First-principles data

NaAgGa2Te4 (#82) ((001) biaxial strain, ε = -0.75%) was studied in PET-OMat-S (machine-learned potential), where its volume per atom equals 33.4 Å³/atom.
α-PbO2 was studied in r²SCAN, where its volume per atom equals 13.7 Å³/atom. Measurements on PbO2 (Pbcn) find a volume of 13.49 Å³/atom (diffraction).
ordered Cs0.25Rb0.75HSe (#1) was studied in PET-OMat-S (machine-learned potential), where its volume per atom equals 32.1 Å³/atom.
Mo2SSe3 (C2/m) was studied in GFN1-xTB (tight binding) (remark: doubtful: it relaxed to a cell whose proportions differ from the given one's by over 8%), where its volume per atom equals 19.7 Å³/atom.
Within LDA, PbZrO3 (R3c) is found to have a volume per atom of 13.8 Å³/atom. Experiment gives PbZrO3 (Pbam) a volume of 14.25 Å³/atom (300 K, diffraction).
YSi (P21/m) was studied in r²SCAN, where its volume per atom equals 21.7 Å³/atom.
Ba3Lu4O9 (#155) was studied in SevenNet-0 (machine-learned potential), where its volume per atom equals 16.4 Å³/atom. As measured, Ba3Lu4O9 (R3) has a volume of 16.24 Å³/atom (diffraction).
Cr3W5 (#229) was studied in r²SCAN, where its volume per atom equals 14.3 Å³/atom.
PtAgCu (#156) was studied in HSE06, where its volume per atom equals 14.9 Å³/atom.
Within GGA-PBEsol, Al2Y (I4/mmm) is found to have a volume per atom of 20.5 Å³/atom.
CaAl2O4 (#182) was studied in HSE06, where its volume per atom equals 13.4 Å³/atom. Measurements on CaAl2O4 (P21/c) find a volume of 12.73 Å³/atom (diffraction).
Within r²SCAN, Ca2CO4 (#62) is found to have a volume per atom of 12.2 Å³/atom.
Within r²SCAN+SOC, LiNaHgF6 (P312) is found to have a volume per atom of 12.6 Å³/atom.
LaAgO (#129) was studied in HISS, where its volume per atom equals 21.8 Å³/atom.
SrCuGe (#187) was studied in r²SCAN+SOC, where its volume per atom equals 23.4 Å³/atom.
ordered Na0.5Li0.5BeP (#164) was studied in PET-OMat-S (machine-learned potential), where its volume per atom equals 15.5 Å³/atom.
elpasolite-type NaK2GaF6 was studied in LDA, where its volume per atom equals 13.0 Å³/atom.
Within GGA-PBEsol, K2CaSn2S4 (#12) is found to have a volume per atom of 30.0 Å³/atom.
ordered PbSe0.5Te0.5 (#166) ((0001) biaxial strain, ε = +1.5%) was studied in GFN1-xTB (tight binding), where its volume per atom equals 28.2 Å³/atom.
ordered NbSi0.75Ge0.25S (#121) was studied in rVV10, where its volume per atom equals 16.3 Å³/atom.
Within SCAN+rVV10, Pt6AuMn (#225) (remark: not the ground state) is found to have a volume per atom of 14.9 Å³/atom.
Within r²SCAN+D3(BJ)-ATM+SOC, In6P3AsSb2 (P3m1) (-1.5% uniaxial strain along [1-100]) is found to have a volume per atom of 28.7 Å³/atom.
Sb4Se2S (#166) (at a pressure of 1.5 GPa) was studied in rVV10, where its volume per atom equals 27.9 Å³/atom.
Within PET-MAD-S 1.6 (machine-learned potential), NbW2Si6 (#21) is found to have a volume per atom of 13.6 Å³/atom.